| Compound | Symmetry | measured | Functional | Mean atomic volume [Å3/atom] |
|---|---|---|---|---|
| Hf5Ga2Sb | I4/mcm | - | DFT (r2SCAN) | 20 |
| Ba2HoInS5 | Cmc2_1 | - | r2SCAN+rVV10 | 26 |
| Ag2AuCa | Cmcm | - | DFT (r2SCAN) | 21 |
| BiHgLi | F-43m | - | r2SCAN+rVV10 | 26 |
| Ga2InPd9 | P4/mmm | - | DFT (r2SCAN) | 15 |
| Bi2La4SbSe | P2/m | - | r2SCAN+rVV10 | 34 |
| Br2PuRbTe | Cmcm | - | r2SCAN+rVV10 | 37 |
| CoY2 | C2/m | - | DFT (r2SCAN) | 25 |
| Ge4Mn4YZr | P4/mmm | - | DFT (r2SCAN) | 17 |
| Br3I2Ta | Pmmn | - | r2SCAN+rVV10 | 40 |
| BiNbTi2 | P4/mmm | - | DFT (r2SCAN) | 19 |
| La2Ni3 | Cmce | volume = 19.68 Å³/atom (diffraction) | DFT (r2SCAN) | 19 |
| InN4TaZn2 | Pmn2_1 | - | DFT (r2SCAN) | 13 |
| P12Ru19Sm5 | P-62m | - | DFT (r2SCAN) | 15 |
| Cu2O8Ru3 | C2/m | - | r2SCAN+U | 11 |
| B2MgO6Zr | R-3 | - | DFT (r2SCAN) | 10 |
| Nb12Sb3Ta | Pmmm | - | DFT (r2SCAN) | 18 |
| Ag2Zn3Al | C2/c | - | DFT (r2SCAN) | 15 |
| Cu3GeSr2 | Fmmm | - | DFT (r2SCAN) | 23 |
| CsCoOsP2 | I-4m2 | - | DFT (r2SCAN) | 21 |
| CaMgAu2Ga | I-4m2 | - | DFT (r2SCAN) | 21 |
| Zr6PtO | P-1 | - | DFT (r2SCAN) | 19 |
| AgNi2Zr2 | P4/mbm | - | DFT (r2SCAN) | 16 |
| Ga3Na3O12Te2 garnet | - | - | DFT (r2SCAN) | 12 |